{"formula": "K₂SiTe₅", "sg": "I4/mcm", "xc": "r²SCAN", "volume [Å³/atom]": 34.8}
{"formula": "Mn3Sn2", "sg": "Pnma", "xc": "r²SCAN", "bulk modulus [GPa]": 67}
{"formula": "NiAs-type magnesium telluride", "sg": "P6₃/mmc", "xc": "r²SCAN+rVV10", "volume [Å³/atom]": 26.0, "measured": "MgTe (P63mc): volume 32.42 Å³/atom (diffraction)"}
{"formula": "defect chalcopyrite zinc selenogallate", "sg": "I4̄", "xc": "G0W0 from r²SCAN (with r²SCAN's spin-orbit coupling added)", "calculated least direct gap by G0W0 with spin-orbit coupling [eV]": 2.81, "calculated excess of the least direct gap over the band gap by G0W0 with spin-orbit coupling [eV]": 0.00}
{"formula": "Mg₈Hg₃OsS₁₂ (021̄) surface", "sg": "P1", "xc": "r²SCAN", "remark": "perhaps lowered by a distortion", "surface energy [J/m2]": 0.51}
{"formula": "ordered Mg₀.₂₅Zn₀.₇₅O (010) surface", "sg": "Cm", "xc": "r²SCAN", "surface energy [J/m2]": 1.26}
{"formula": "BiSc3Te2", "sg": "Cmcm", "case": "(011) surface", "xc": "PBEsol", "work function [eV]": 3.46}
{"formula": "TiV₂O₄", "sg": "Fd3̄m", "xc": "r²SCAN+U+rVV10", "energy of formation [eV/atom]": -2.69}
{"formula": "Hg₈Cd₃WTe₁₂", "sg": "P1", "xc": "r²SCAN+rVV10", "shear modulus [GPa]": 10, "Young's modulus [GPa]": 28}
{"formula": "OsSn", "sg": "P2₁3", "xc": "the study of doping limits (r²SCAN, against HSE06's band edges)", "n-type doping limit below the conduction-band bottom [eV]": 1.13, "p-type doping limit above the valence-band top [eV]": -1.11}
{"formula": "Zr3Tc2Tl", "sg": "P-3m1", "xc": "r²SCAN", "shear modulus [GPa]": 53, "Young's modulus [GPa]": 143}
{"formula": "Sc2Zn3Ga3", "sg": "Pmmm", "xc": "MS2", "volume [Å³/atom]": 16.2}
{"formula": "Zr₂TiC₂", "sg": "C2/m", "case": "Te interstitial (Teᵢ)", "xc": "r²SCAN", "binding energy of one added Te atom [eV]": -2.70, "volume that one added Te atom takes up [Å³]": 26.8, "change of the cell's net moment with one Te atom added [μB]": 0.00}
{"formula": "ordered Mg₀.₅Cd₀.₅Se", "sg": "P4̄m2", "case": "gap: HSE06, wavelength: 589, thickness: 500", "xc": "r²SCAN", "calculated Kane energy of the transition across the least direct gap [eV]": 7.04}
{"formula": "Au₂SnO₃", "sg": "P2₁2₁2₁", "xc": "HSE06", "calculated band gap [eV]": 1.32}
{"formula": "Sc₂Co₁₂Ge₇", "sg": "P6̄", "xc": "r²SCAN", "energy of formation [eV/atom]": -0.19}